Computed values

PBEsol predicts that tetragonal ordered Mg0.5Cd0.5SiAs2 in I-4, no. 82 has a polycrystalline longitudinal sound velocity of 4.915 km s⁻¹, a polycrystalline transverse sound velocity of 2.615 km s⁻¹ and a Debye temperature Θ_D from the average sound velocity of 303.5 K.
r2SCAN gives cubic Ba2NbRuO6 in Fm-3m, no. 225 a polycrystalline longitudinal sound velocity of 6.328 km s⁻¹, a polycrystalline transverse sound velocity of 3.289 km s⁻¹ and a Debye temperature Θ_D from the average sound velocity of 462.6 K.
Measurements on Au (Fm-3m) find a longitudinal speed of sound of 3240 m/s (293 K, hard-drawn), a transverse speed of sound of 1.2 km/s (approximate) and a Debye temperature of 165 K (fcc, 0 K, calorimetric). EAM (force field) predicts that Au has a polycrystalline longitudinal sound velocity of 3.196 km s⁻¹, a polycrystalline transverse sound velocity of 1.283 km s⁻¹ and a Debye temperature Θ_D from the average sound velocity of 165.4 K.
SevenNet-0 (machine-learned potential) gives cubic BeFeCoSi in F-43m, no. 216 a polycrystalline longitudinal sound velocity of 6.666 km s⁻¹, a polycrystalline transverse sound velocity of 3.048 km s⁻¹ and a Debye temperature Θ_D from the average sound velocity of 479.1 K.
Measurements on GaP (F-43m) find a longitudinal speed of sound of 6.32 km/s (298 K), a transverse speed of sound of 3.75 km/s and a Debye temperature of 445 K (zincblende). SevenNet-0 (machine-learned potential) predicts that zinc-blende GaP in F-43m has a polycrystalline longitudinal sound velocity of 5.188 km s⁻¹, a polycrystalline transverse sound velocity of 2.619 km s⁻¹ and a Debye temperature Θ_D from the average sound velocity of 317.5 K.
PBEsol predicts that cubic ordered Cs0.5K0.5MgF3 in Fm-3m, no. 225 has a polycrystalline longitudinal sound velocity of 5.693 km s⁻¹, a polycrystalline transverse sound velocity of 3.300 km s⁻¹ and a Debye temperature Θ_D from the average sound velocity of 455.9 K.
PBEsol gives cubic ordered Sn0.375Si0.125Ge0.5 in P-43m, no. 215 a polycrystalline longitudinal sound velocity of 4.486 km s⁻¹, a polycrystalline transverse sound velocity of 2.598 km s⁻¹ and a Debye temperature Θ_D from the average sound velocity of 287.8 K.
PET-OMat-S (machine-learned potential) predicts that monoclinic Sn2GeSi9 in Cm, no. 8 has a polycrystalline longitudinal sound velocity of 6.269 km s⁻¹, a polycrystalline transverse sound velocity of 3.693 km s⁻¹ and a Debye temperature Θ_D from the average sound velocity of 428.9 K.
In experiments on BaSnO3 (Pm-3m), the longitudinal speed of sound is 6150 m/s (cubic, single crystal, 298 K), the transverse speed of sound is 3814 m/s (ceramic, 95% dense, ultrasonic pulse-echo) and the Debye temperature is 522 K (cubic, ceramic, from elastic constants, about 95% dense, ultrasonic pulse-echo). r2SCAN+D3(BJ) predicts that cubic BaSnO3 in Pm-3m has a polycrystalline longitudinal sound velocity of 6.554 km s⁻¹, a polycrystalline transverse sound velocity of 3.841 km s⁻¹ and a Debye temperature Θ_D from the average sound velocity of 526.3 K.
PBEsol gives Ti4Pt4Si3Ge in P-43m a polycrystalline longitudinal sound velocity of 5.402 km s⁻¹, a polycrystalline transverse sound velocity of 2.770 km s⁻¹ and a Debye temperature Θ_D from the average sound velocity of 360.8 K.
In the lab, Mg2Ge (Fm-3m) shows a Debye temperature of 488 K (calorimetric, specific heat). LDA gives antifluorite Mg2Ge in Fm-3m, no. 225 a polycrystalline longitudinal sound velocity of 6.193 km s⁻¹, a polycrystalline transverse sound velocity of 3.883 km s⁻¹ and a Debye temperature Θ_D from the average sound velocity of 460.6 K.
Experiment gives InN (P63mc) a Debye temperature of 660 K (calorimetric, fit over narrow temperature range, heat capacity Debye fit). PBE predicts that zinc-blende InN (remark: doubtful) has a polycrystalline longitudinal sound velocity of 5.279 km s⁻¹, a polycrystalline transverse sound velocity of 2.694 km s⁻¹ and a Debye temperature Θ_D from the average sound velocity of 355.8 K.
In the lab, TiCo (Pm-3m) shows a Debye temperature of 400 K (from elastic constants, quoted from Siethoff). PBE gives tetragonal TiCo in P4/mmm, no. 123 a polycrystalline longitudinal sound velocity of 6.211 km s⁻¹, a polycrystalline transverse sound velocity of 3.208 km s⁻¹ and a Debye temperature Θ_D from the average sound velocity of 451.9 K.
Experimentally, Ag2O (Pn-3m) has a Debye temperature of 90 K. PBE+U gives cubic Ag2O in Pn-3m, no. 224 (remark: doubtful) a polycrystalline longitudinal sound velocity of 3.359 km s⁻¹, a polycrystalline transverse sound velocity of 0.539 km s⁻¹ and a Debye temperature Θ_D from the average sound velocity of 69.03 K.
GFN1-xTB (tight binding) gives orthorhombic Si3C in Imm2, no. 44 a polycrystalline longitudinal sound velocity of 9.394 km s⁻¹, a polycrystalline transverse sound velocity of 5.160 km s⁻¹ and a Debye temperature Θ_D from the average sound velocity of 677.4 K.
PBE gives CaCdSn2O6 in R3 a polycrystalline longitudinal sound velocity of 5.677 km s⁻¹, a polycrystalline transverse sound velocity of 2.903 km s⁻¹ and a Debye temperature Θ_D from the average sound velocity of 404.1 K.